RPBE run on MgAlInS4 (magnesium aluminum indium sulfide) (Imma, no. 74) finished: formation energy from the elements = -0.97 eV per atom
PBE run on rocksalt scandium mononitride (0 0 1) surface (Fm-3m, no. 225), 11.2 Å thin film finished: near-Fermi-level density of states (DOS, window half-width ≈ 0.2 eV) = 0.016 states/eV per atom
LDA run on β-lithium antimonide, neutral missing Li atom (v_Li) (next to 8 Li), 32 atoms per supercell (remark: doubtful) finished: net μ_spin per cell = 0.001 μB, highest spin magnetic moment among all atomic sites = 0.000 μB
SevenNet-l3i5 (machine-learned potential) run on Li4MnVCo2P4 (I-42m) finished: formation energy from the elements = -0.67 eV per atom
PBE run on Ga5AlP6 (Cm), (010) surface, 5.8 Å film (remark: doubtful: it includes the strain energy of another functional's geometry) finished: surface energy = 0.78 J m⁻²
PET-MAD-S 1.6 (machine-learned potential) run on Rb2AgInBrCl5 (I4mm, no. 107) (remark: doubtful: the cell and its end members may not have kept one structure) finished: ΔH_mix relative to Rb2AgInBr6 (Fm-3m) and Rb2AgInCl6 (Fm-3m) = 3.083 meV/atom
PBE run on In2NP (11-20) surface (P3m1, no. 156), 3.9 Å thin film finished: surface energy = 0.35 J m⁻²
RPBE run on germanium (Ge), (0 0 1) surface, 8.6-Å-thick slab passivated with hydrogen (remark: doubtful: it includes the strain energy of another functional's geometry) finished: surface energy γ relative to the bulk crystal and gas-phase H2 = 0.691 J m⁻²
PBEsol run on tetragonal strontium titanium oxide (1 0 0) surface (I4/mcm, no. 140), 11.1 Å thin film finished: ionisation energy = 6.22 eV; vs experiment: SrTiO3 (cubic perovskite, Pm-3m): ionisation energy 7.5 eV ((001) face, photoelectron spectroscopy)
PBE run on Nb3CN2 (0 1 0) surface (Immm, no. 71), 4.4 Å thin film finished: surface energy = 1.23 J m⁻²
RPBE run on Ag3Cd (P63/mmc) finished: computed VBM–CBM gap = 0.00 eV
rVV10 run on CoNiSi4 (P4/mmm), (101) surface, 12.3 Å film finished: near-Fermi-level density of states (DOS, window half-width ≈ 0.2 eV) = 0.257 states/eV per atom
PBE run on Ni-Au-Sn compound Ni2AuSn (Fm-3m, no. 225), (1 1 0) surface, 4.3 Å thin film (remark: doubtful) finished: near-Fermi-level density of states (DOS, window half-width ≈ 0.2 eV) = 0.633 states/eV per atom
r²SCAN run on gold (Au), (1 1 1) surface, 14.2 Å thin film (remark: doubtful) finished: work function φ = 5.13 eV; vs experiment: work function 5.3 eV (single crystal, (111) face)
PBEsol run on PtNiSi2 (platinum nickel silicide) (Pmn21, no. 31), (0 1 0) surface, 10.7 Å thin film finished: average nearest-neighbor distance ⟨d_NN⟩ = 2.329 Å, film thickness (nucleus to nucleus) = 9.567 Å, shortest interatomic distance = 2.274 Å
HSE06 run on Sc3Ga2B4Al3N12 (P3, no. 143) (remark: doubtful: it includes the strain energy of another functional's geometry) finished: ΔH_mix relative to ScGa2AlN4 (P3m1) and ScB2AlN4 (P3m1) = -9.445 meV/atom
LDA run on LiP5 (lithium phosphide) (Pna21, no. 33), (1 0 0) surface, 5.2 Å thin film (remark: doubtful: it includes the strain energy of another functional's geometry) finished: surface energy = 0.79 J m⁻²
PBE run on Hf3P2SeS2 (Amm2, no. 38) finished: near-Fermi-level density of states (DOS, window half-width ≈ 0.4 eV) = 0.199 states/eV per atom
r²SCAN run on NbSi2C3 (P3m1, no. 156), neutral native Nb interstitial (Nb_i), 24 atoms per supercell finished: greatest distance moved by any host atom = 0.961 Å
HSE06 run on TiSiC2 (11-20) surface (P3m1, no. 156), 9.7 Å thin film finished: electron affinity χ = 2.89 eV
PBEsol run on Li-Al compound Li5Al4 (P-3m1, no. 164), Zn substitutional on Al (Zn_Al) (next to 4 Al and 10 Li), 1 in every 16 substituted finished: energy of substitution = -0.10 eV
r2SCAN+D4 run on AuAlAsBr (Cc) finished: computed direct gap E_g,dir = 1.749 eV
PBE run on CoNiAl2 (I4/mmm) finished: lattice constant a = 4.051 Å, c-axis lattice parameter = 11.61 Å, crystal density = 5.980 g/cm^3, average nearest-neighbor distance ⟨d_NN⟩ = 2.478 Å, shortest interatomic distance = 2.476 Å
PBEsol run on Ti-Au compound TiAu2 (I4/mmm, no. 139), Ta substitutional on Ti (Ta_Ti), 11.1% Ta substitution finished: near-Fermi-level density of states (DOS, window half-width ≈ 0.4 eV) = 0.654 states/eV per atom, spin polarisation near the Fermi level = 19.22 %, net μ_spin per cell = 2.5 μB, highest spin magnetic moment among all atomic sites = 0.311 μB